Calculated properties

At the DFT-r2SCAN level, Nb2TaNa3O6 (space group P-6m2) shows a modulus of elasticity in shear of 105 GPa and a Young's modulus of 260 GPa.

According to r²SCAN+rVV10 with the gap of HSE06, with independent particles, BiBaO2Br (space group Pnma) (gap: HSE06, wavelength: 193, period: 100, width: 30, height: 150) has a film RI at 193 nm of 2.42 and a film k at 193 nm of 1.24.

At the DFT-r2SCAN level, W2Ta2Na3RbO12 (space group R-3m) shows a bulk elastic modulus of 219 GPa.

According to DFT-r2SCAN, Ho3Sc2Al4 (space group P63/mcm) has a ΔHf of -0.38 eV per atom.

At the DFT-r2SCAN level, Sn3RhTc2Pa3 (space group P-6) shows a ΔHf of -0.48 eV per atom.

At the r²SCAN, from the Fermi surface level, Y2ZnS (space group Cmcm) shows a mean plasma energy ħω_p of 3.27 eV.

At the r²SCAN with spin-orbit coupling level, ZrPb6O8 (space group P21/c) shows an E_inv (r2SCAN, negative for inverted bands) of 2.18 eV.

According to isotropic Eliashberg theory in r²SCAN, Cs2Fr2Se (space group R-3m) has a Tc obtained from the isotropic Eliashberg equations with the r²SCAN functional of 0.0 K.

At the DFT-r2SCAN level, the (12-32) surface of Na6LiSc14As7S14 (space group R-3) shows a surface energy σ of 0.74 J m⁻².

At the r²SCAN+rVV10 level, the (31-1) surface of Rb2PrSbSe4 (space group P21/m) (remark: perhaps lowered by a distortion) shows a surface energy σ of 0.42 J m⁻².

According to Boltzmann equation in r²SCAN, with Tl's mass set to 85.5, ZrTlCsTe3 (space group P21/c) (temperature: 300, mass of: Tl, mass: 85.5) has a mean fractional linewidth ⟨Γ/ω⟩ at T = 300 K from the phonon BTE (r2SCAN, one element assigned a different mass) of 8.89 %.

According to DFT-r2SCAN, the In2B3Se3(101) surface (space group P-1) has a surface energy σ of 0.18 J m⁻².

According to r²SCAN+rVV10, PdMgO3 (space group P-31c) has a ΔHf of -1.50 eV per atom.

At the DFT-r2SCAN level, GaTi3Ge3TaO16 (space group Cmmm) shows a modulus of elasticity in shear of 126 GPa and a Young's modulus of 322 GPa.

According to r²SCAN+U, SnNiLi2O4 (space group P4122) has a modulus of elasticity in shear of 64 GPa and a Young's modulus of 162 GPa.

At the a photodiode's simulation (drift-diffusion, with HSE06's gap and AMSET on r²SCAN's bands) level, SiS2 (space group Ibam) (wavelength: 248, thickness: 2000, diameter: 50, bias: 3, gap: HSE06, bands: semilocal) shows a PD bandwidth of 4.61 GHz, a QE (λ = 248 nm) of 90 %, a bandwidth × quantum efficiency of 4.15 GHz and a photocurrent density at saturation of 486.3 A/cm².

At the DFT-HSE06 level, chalcopyrite CuBSe2 shows a static εr of 8.7.

According to DFT-r2SCAN, IrScS3 (space group R-3) has a V/N of 18.6 A^3/atom.

As measured, GaBO3 (R-3c) has a volume of 8.53 Å³/atom (100 K, diffraction). According to r²SCAN, at 300 K with vibrations, calcite-type GaBO3 has an equilibrium volume at 300 K (r2SCAN + phonons) of 8.67 A^3/atom.

According to r²SCAN+DMFT at 600 K with a fixed double counting, CoFe3Y2 (space group R-3m) (double counting: fixed, bands: r2scan, kelvin: 600, wavelength: 5000) has an energy gap of the paramagnetic phase in the DMFT optical-response calculation of 0.0 eV, a reflectance at a wavelength of 5000 nm from dynamical mean-field theory of 83 %, an optical absorption coefficient α at λ = 5000 nm (DMFT) of 27.3 per μm, an optical spectral weight ratio SW_DMFT/SW_band (0.5 eV cutoff) of 104 %, a flat-surface solar absorptivity calculated by DMFT of 36 % and a T_vis of a 10 nm metal film from DMFT of 21 %.

According to DFT-PBEsol, Sc8O5N (space group P4/mmm) has a net magnetic moment μ of 0.00 Bohr magnetons per atom.

According to r²SCAN+rVV10, from the elastic constants, Cs2ZnSnTe4 (space group C2/c) has a longitudinal elastic wave velocity of the polycrystalline aggregate of 2.40 km s⁻¹, a polycrystalline transverse sound velocity of 1.19 km s⁻¹ and a Debye temperature (TD) derived from the elastic tensor of 112 K.

At the G₀W₀@r²SCAN level, CuSb2 (space group Fm-3m) shows a G0W0 electron lifetime at 2 eV of 10.5 fs, an inelastic mean free path (IMFP) of 2 eV electrons from G₀W₀ of 13.8 nm, an inelastic mean free path (IMFP) of 5 eV electrons from G₀W₀ of 2.8 nm, an inelastic lifetime τ of 2 eV holes in the G0W0 approximation of 12.8 fs and a hole IMFP at 2 eV (G0W0) of 10.5 nm.

According to DFT-r2SCAN, Ni7Mn (space group Fm-3m) has a largest atomic magnetic moment of 3.51 μ_B, a volume magnetization μ0M of 1.15 T, an abs(P(EF)) of 67 % and an energy gain of the FM state over the most stable alternative spin configuration of 87 meV per magnetic atom.

Measurements on WO3 (P21/c) find a band gap of 2.7 eV (n-type). At the r²SCAN+U level, monoclinic WO3 (space group P21/c) shows a computed band gap of 2.19 eV.

According to G0W0 with spin-orbit coupling, BeGa2S4 (space group I-4) has a computed band gap of 4.41 eV.

According to r²SCAN+rVV10, GeOsS (space group Pmn21) (temperature: 300, grain: 20) has a lattice thermal conductivity along the c axis at 300 K (BTE, r2SCAN) of 26.79 W/(m·K).

At the G₀W₀@r²SCAN (with r²SCAN's spin-orbit coupling added) level, Sc2Ca3Ge3O12 garnet shows a smallest direct bandgap in single-shot GW (G₀W₀) with spin–orbit effects of 6.49 eV and a computed direct QP gap minus fundamental QP gap (G_0W_0, SOC included) of 0.03 eV.

At the DFT-HSE06 level, α-GaCuO2 shows a net magnetic moment μ of 0.00 Bohr magnetons per atom.

According to DFT-r2SCAN, V2TiO3 (space group P-3m1) has a net magnetic moment μ of 0.00 Bohr magnetons per atom.

According to DFT-PBEsol, ordered ScGa0.5Al2.5 (space group P4/mmm) has an intrinsic (phonon-limited) resistivity along the easy transport direction at 300 K of 7.68 μΩ cm, a resistivity anisotropy ρ_max/ρ_min of 1.01, an electron-phonon resistivity at 77 K in the Ziman approximation of 0.69 μΩ cm, a temperature coefficient of resistivity (TCR) due to electron-phonon scattering at 300 K of 0.400 % per K, a Drude scattering time τ at 300 K of 19.6 fs and a Drude plasma frequency ωp from PBEsol of 5.70 eV.

According to Boltzmann equation in r²SCAN+U, O'3-NaNiO2 (space group C2/m) (temperature: 300) has a mean relative phonon linewidth at 300 K (r2SCAN+U) of 1.6 % and an off-diagonal share of the phonon thermal conductivity at 300 K in an r2SCAN+U BTE calculation of 1.24 %.